Computed values

When tetragonal BiClO in P4/nmm (+1% [001] uniaxial strain) is calculated with r²SCAN+D4, the calculated band gap is 3.0 eV. In experiments on unstrained BiClO (P4/nmm), the band gap is 3.22 eV.
We ran HSE06@PBE on AsLi2PS6 in Cm ((100) plane strained biaxially by +2%) and found that its calculated band gap is 2.5 eV.
We ran LDA on N3Nb2Zr in I4/mmm and found that its calculated band gap is 0.0 eV.
When B2CNi2Y in I4/mmm (under 15 GPa pressure) is calculated with PBE, the calculated band gap is 0.0 eV. When B2CNi2Y (I4/mmm) at ambient pressure is measured, the band gap is 0 eV (a metal, no gap).
When GaIn2N8Sc5 in Cm (+1.5% [100] uniaxial strain) is calculated with PBEsol, the calculated band gap is 1.0 eV.
When a sheet of S3Sb2 (-1.6% uniaxial strain along the shortest lattice vector) is calculated with HSE06@PBE, the calculated band gap is 1.2 eV.
We ran HSE06 on YSc2N3 in C2/m (C2/m order with 44% unlike pairs) and found that its calculated band gap is 0.9 eV.
We ran PBE on GeHfO4 in P2_1 and found that its calculated band gap is 4.1 eV.
When CZr in P6_3mc is calculated with HSE06@PBE, the calculated band gap is 1.2 eV.
We ran LDA on B8CaMg in Pmn2_1 ((001) plane strained biaxially by -0.5%) (remark: doubtful: the gap is so narrow that the bands may be crossed or inverted) and found that its calculated band gap is 0.1 eV.
When ClFe2P in P-4m2 is calculated with PBE, the calculated band gap is 0.0 eV.
We ran PBEsol on L10 MnPd in P4/mmm (+4.5% shear strain between [100] and [001]) and found that its calculated band gap is 0.0 eV.